{"compound": "ZnIn2Te4", "space_group": "P-42m", "method": "DFT (PBEsol)", "volume [Å³ per atom]": 32.9}
{"compound": "BaCa4Cd", "space_group": "P4/mmm", "system": "ε_biax = -3% in the (001) plane", "method": "HSEsol", "volume [Å³ per atom]": 40.2}
{"compound": "L12 Pd3Ti", "lab value": "volume = 13.94 Å³/atom (diffraction)", "method": "r2SCAN meta-GGA", "volume [Å³ per atom]": 14.8}
{"compound": "Ge2SSe3", "space_group": "Cm", "method": "r2SCAN+D3(BJ)", "volume [Å³ per atom]": 28.5}